Task: estimate the GW (G0W0 from r²SCAN) result for F [Cmce].
Answer: calculated Eg^dir 9.456 eV

Q: What does optB88-vdW give for Ba1 Fe1 P2 Pd1 [F222, no. 22] (remark: doubtful: it includes the strain energy of another functional's geometry)?
A: The formation energy per atom is -0.77 eV atom⁻¹.

Q: What does rSCAN give for As1 Ga6 N1 P4 [P3m1, no. 156]?
A: The atomic volume is 19.4 Å3/atom.

Q: What does PBEsol give for Br1 Cl2 Cu4 I1 [I4̄, no. 82]?
A: The atomic volume is 21.4 Å3/atom.

Task: estimate the LDA result for Co1 Fe6 Ni5 [P2/m, no. 10] (at p = 9 GPa).
Answer: net spin moment 1.54 Bohr magnetons per atom

Q: What does HSEsol give for Bi2 Sr3 [R3̄c, no. 167]?
A: The conduction-band effective mass is 0.13 m0.

Task: estimate the PBEsol result for Cu2 Mn1 S4 Ti1 [Fmm2, no. 42] (in the Cu₂MnZrS₄ lattice).
Answer: S-wave velocity of the polycrystalline material 2.306 km/s and Debye temperature from elastic wave velocities 287.6 K

Task: estimate the PBEsol result for RbTlSc2S4 [P-6m2].
Answer: atomic volume 22.8 Å3/atom

Task: estimate the LAK result for Li2CuIn [F-43m] (remark: doubtful: it includes the strain energy of another functional's geometry).
Answer: formation energy per atom -0.22 eV atom⁻¹

Q: What does MS-B86bl give for MnFe2Si [Fm-3m]?
A: The spin polarization around the Fermi energy is 99.96 %.

Q: What does PBEsol+DMFT give for Fe3 Ni2 Pd2 Pt1 [Amm2, no. 38]?
A: The largest screened d-shell local moment in the paramagnetic phase is 2.742 Bohr magnetons and the max. instantaneous d moment is 2.902 Bohr magnetons.

Q: What does PET-OMAD-S (machine-learned potential) give for half-Heusler ZrPtPb?
A: The G_VRH is 55.37 GPa, the aggregate Young's modulus Y (VRH) is 145.5 GPa, the elastic modulus C11 is 191.2 GPa, the elastic modulus C12 is 99.53 GPa, the elastic modulus C44 is 62.83 GPa and the Poisson's ratio from the Hill-averaged bulk and shear moduli is 0.314.

Task: estimate the r²SCAN+D3(BJ) result for Mo2 Re1 S1 Se5 [Cm, no. 8] (at p = 4 GPa).
Answer: density of electronic states g(E) within roughly 0.2 eV on either side of the Fermi level 0.431 states/eV per atom

Task: estimate the PBEsol result for GaN [R3m] (on the lattice of AlN).
Answer: calculated band gap 2.32 eV
As measured, unstrained GaN (wurtzite, P63mc) has a band gap of 3.42 eV (300 K).

Task: estimate the PBEsol result for Au1 O2 Rh1 [R3̄m, no. 166].
Answer: lowest ω_opt(Γ) (< 0 if imaginary) 107.1 cm^-1, threshold energy for strong absorption (10 per micrometer) 1.216 eV, optical reflectivity at a wavelength of 589 nm 39.24 %, index of refraction n for 589 nm light 3.064, k at 589 nm 1.911 and k at 193 nm 1.307

Q: What does PBEsol+DMFT give for TiCo3Pt5 [Imm2]?
A: The largest screened d-shell local moment in the paramagnetic phase is 1.192 Bohr magnetons, the max. instantaneous d moment is 1.741 Bohr magnetons and the ratio of the quasiparticle effective mass to the band mass is 2.646.

Task: estimate the PET-OMat-S+D3(BJ) (machine-learned potential) result for ordered Sc₂S₁.₅Te₁.₅ [Cm, no. 8].
Answer: lowest ω_opt(Γ) (< 0 if imaginary) 47.83 cm^-1

Q: What does r2SCAN give for Mo1 P2 [C2/m, no. 12]?
A: The Debye temperature from elastic wave velocities is 618.9 K.

Q: What does PBEsol give for Cr1 O8 Rb1 S2 [P3̄, no. 147] (remark: doubtful)?
A: The conduction-band effective mass is 6.38 m0.

Task: estimate the HSE06 result for Co1 Rh1 Zr2 [R3̄m, no. 166].
Answer: calculated band gap 0.00 eV

Q: What does MN15-L give for NaLi2MoO4 [I-42m] (on the lattice of NaLi2CrO4)?
A: The net spin moment is 0.12 Bohr magnetons per atom.

Task: estimate the HSE06 result for AgBGeS4 [I-4].
Answer: density 3.788 g/cm3, avg. NN distance rNN 2.058 Å, unit cell dimension a 5.635 Å, unit-cell parameter c 8.824 Å and mean first-shell distance ⟨R⟩ for the S site 1.926 Å

Q: What does HSE06+D3(BJ) give for Br3 V1 [C2/m, no. 12] (moments aligned ferromagnetically)?
A: The highest spin magnetic moment among all atomic sites is 1.908 Bohr magnetons.

Q: What does HSE06 give for Ca2 Ge1 Nb2 Sn1 [Cmcm, no. 63] (uniaxial strain ε = -1% along [010])?
A: The calculated band gap is 0.00 eV.

Task: estimate the LDA+U result for γ-CuBr [F4̄3m, no. 216].
Answer: bulk elastic modulus 57 GPa
When it is measured, the bulk modulus is 36.6 GPa (powder, high-pressure neutron diffraction).

Q: What does HSE06+D3(BJ) give for TiSe2 [R-3m] (remark: doubtful: it includes the strain energy of another functional's geometry)?
A: The formation energy per atom is -1.25 eV atom⁻¹.

Task: estimate the HSEsol result for V2SSe3 [Pmm2].
Answer: highest spin magnetic moment among all atomic sites 1.310 Bohr magnetons

Task: estimate the r2SCAN result for Nb4Ir3Pt [P2/m] (at 7.5 GPa).
Answer: density of electronic states g(E) within roughly 0.2 eV on either side of the Fermi level 0.747 states/eV per atom

Task: estimate the r2SCAN result for As1 In4 N1 P2 [P3m1, no. 156].
Answer: formation energy per atom -0.16 eV atom⁻¹

Task: estimate the PET-OMat-S (machine-learned potential) result for Hg2 Mg4 S5 Se1 [P3m1, no. 156].
Answer: formation energy per atom -0.99 eV atom⁻¹

Q: What does HISS give for Bi4 Cd1 Pd3 Sr2 [P4̄m2, no. 115] (remark: doubtful)?
A: The density of electronic states g(E) within roughly 0.2 eV on either side of the Fermi level is 0.287 states/eV per atom.

Task: estimate the r²SCAN+D3(BJ) result for Ga1 Ti1 Zn1 [P6₃/mmc, no. 194].
Answer: density of electronic states g(E) within roughly 0.2 eV on either side of the Fermi level 0.361 states/eV per atom